- TaRuCo2 (space group P4/mmm, No. 123): PET-OMat-S (machine-learned potential) V/N 13 Å³/atom
- ordered ZnSi0.25Ge0.75N2 (space group P1, No. 1), uniaxial [010] strain of -1.2%: r²SCAN+D3(BJ) hole effective mass (harmonic mean over directions) 1.260 m_0, ΔE vs. the undeformed cell 1.019 meV atom⁻¹, uniaxial stress (tension positive) -2.348 GPa
- LiCaCuAl (space group F-43m): GGA-PBE N(E) within ~0.2 eV of E_F 0.617 states/eV per atom, ⟨v_F⟩ 4.209 10⁵ m/s
- Mg4ZrSnO8 (space group P2/m), +3% biaxial strain in the (001) plane: rigid-ion Morse (force field) V/N 12 Å³/atom
- Sr2TiGeO6 (space group Fm-3m, No. 225): rigid-ion Morse (force field) (remark: without LO-TO splitting) top zone-centre optical mode 879 cm^-1
- FeBiI (space group Pmn21): r²SCAN magnetic moment 0.7 μB per atom
- ordered Sr0.5Ca0.5TiO3 (space group P4/mmm, No. 123), at the lattice parameters of SrCaZr2O6: revPBE computed minimum direct band gap 1.663 eV
- ordered Sc0.6In0.4N (space group I4/mmm, No. 139): HSE computed E_g 1.4 eV
- ordered Mg0.5Zn0.5Te (space group P3m1, No. 156): GGA-PBE lattice parameter along the a axis 4.473 angstrom, c 7.385 angstrom, ρ 4.475 g/cm^3, average nearest-neighbour interatomic distance 2.716 angstrom, minimum first-shell coordination distance d_min of Zn 2.683 angstrom, maximum distance from Zn to its first-shell neighbors 2.722 angstrom
- Sr2ZrSnO6 (space group I4/m): WC computed minimum direct band gap 4.093 eV
- ordered Ti2In0.5Al0.5C (space group P-6m2, No. 187), (0001)-plane biaxial strain: +3%, cell clamped out of plane: PET-OMAD-S (machine-learned potential) ΔE vs. the undeformed cell 25.39 meV atom⁻¹, average in-plane stress (σ_xx + σ_yy)/2 (tensile > 0) 9.106 GPa
- SrTiO3 (space group P4/mbm), +0.8% biaxial strain in the (110) plane: rigid-ion Morse (force field) V/N 12 Å³/atom [measured: unstrained SrTiO3 (Pm-3m): volume = 11.91 Å³/atom (diffraction)]
- KNiF4 (space group C2/m, No. 12): r²SCAN magnetic moment 0.1 μB per atom
- Nb (space group Fm-3m): TPSS ⟨v_F⟩ 4.936 10⁵ m/s
- V3GeTe5Se (space group Fmm2, No. 42): GGA-PBE ΔE_f -0.2 eV/atom
- Cd5ZnS6 (space group R3, No. 146), at the lattice parameters of Cd5ZnSe6: HSE06@PBE computed minimum direct band gap 1.852 eV
- Cs2PtC2 (space group P-3m1, No. 164): GGA-PBEsol V/N 28 Å³/atom [measured: volume = 28.71 Å³/atom (diffraction)]
- VNBr (space group P-3m1, No. 164): GGA-PBE magnetic moment 0.2 μB per atom
- Mg6S3Te2Se (space group P31m, No. 157): GGA-PBE ρ 2.937 g/cm^3, average nearest-neighbour interatomic distance 2.537 angstrom, lattice parameter along the a axis 7.386 angstrom, c 6.896 angstrom, average of the 4 shortest interatomic distances from the Mg site 2.610 angstrom
- ordered ZnS0.6Se0.4 (space group I-4m2, No. 119): r²SCAN hole effective mass (harmonic mean over directions) 0.389 m_0
- HfSi3O8 (space group P2/m, No. 10): GGA-PBE Θ_D (elastic) 815.7 K
- Zr2Sn3O10 (space group Cmmm): rigid-ion Morse (force field) V/N 12 Å³/atom
- NbTi3O8 (space group Pmm2, No. 25), +4.5% biaxial strain parallel to (100): LAK N(E) within ~0.4 eV of E_F 0.531 states/eV per atom
- Pt2PdNiSi4 (space group Pm, No. 6): GGA-PBEsol V/N 14 Å³/atom
- molybdenum(VI) oxide, atomically thin sheet, biaxially strained in plane by +1%: HSE06@PBE computed minimum direct band gap 4.321 eV
- thulium orthoferrite (space group Cc, No. 9): PBE+U ΔE_f -2.9 eV/atom
- In2GaAs3 (space group I-4m2, No. 119): GGA-PBEsol ΔE_f -0.2 eV/atom
- ordered Si0.5Ge0.25Sn0.25 (space group P-4m2, No. 115), -0.5% biaxial strain parallel to (110): r²SCAN (110) out-of-plane strain 0.388 %
- Hf2ZrTiO8 (space group Pmm2), +2% biaxial strain in the (001) plane: DFT-LDA hole effective mass (harmonic mean over directions) 2.570 m_0
- Hf5Zr2N7 (space group C2/m, No. 12): GGA-PBE ΔE_f -1.7 eV/atom
- ordered W0.5Mo0.5Te2 (space group P-6m2, No. 187), -1.5% biaxial strain parallel to (0001): GLLB-SC average electron effective mass 0.42 m_0
- ordered Na0.5Li0.5NbSe3 (space group R3, No. 146): GGA-PBE (remark: doubtful) average ε_∞ 18.91, zero-frequency electronic refractive index (directional average) 4.348